Simulation summary

ZnO (space group I-43m); HSE06; average volume per atom: 15.0 Å3/atom [measured: ZnO (P63mc): volume 11.80 Å³/atom (diffraction)]
SrCaBN2Cl (space group R3m); r2SCAN; average volume per atom: 19.1 Å3/atom
K2Ra2BaO4 (potassium radium barium oxide) (space group R-3m); r2SCAN; average volume per atom: 22.3 Å3/atom
Hf4In2C3 (hafnium indium carbide) (space group P-3m1); r2SCAN; average volume per atom: 16.1 Å3/atom
YAgO2 (yttrium silver oxide) (space group R-3m); r2SCAN; average volume per atom: 16.5 Å3/atom
Cu2SiO3 (space group P212121); HSE06; average volume per atom: 17.8 Å3/atom
Ba12SrO6(O2)7 (space group R-3); r2SCAN; average volume per atom: 18.6 Å3/atom
Cu15Zr16N16S16 (space group R3m); r2SCAN; average volume per atom: 14.4 Å3/atom
LiSr2BiSe (lithium strontium bismuth selenide) (space group P63/mmc); r2SCAN; average volume per atom: 30.1 Å3/atom
V12ReOs3 intermetallic (space group Pm-3m); PBEsol; average volume per atom: 13.1 Å3/atom
W2FeOsGe2 (space group P-4m2); HSEsol; average volume per atom: 15.4 Å3/atom
BiCuW2O8 (bismuth copper tungsten oxide) (space group P2/c); HSEsol; average volume per atom: 12.5 Å3/atom [measured: BiCuW2O8 (P1): volume 13.12 Å³/atom (diffraction)]
RbGaSe2 (rubidium gallium selenide) (space group C2/c); r2SCAN; average volume per atom: 30.3 Å3/atom
KTa7Nb2C9 (potassium tantalum niobium carbide) (space group P4/mmm); r2SCAN; average volume per atom: 12.5 Å3/atom
CuTaO3 (copper tantalum oxide) (space group Pnma); r²SCANh; average volume per atom: 11.1 Å3/atom
NiPd2Si3 (nickel palladium silicide) (space group Pnma), NSP calculation; r2SCAN; average volume per atom: 13.9 Å3/atom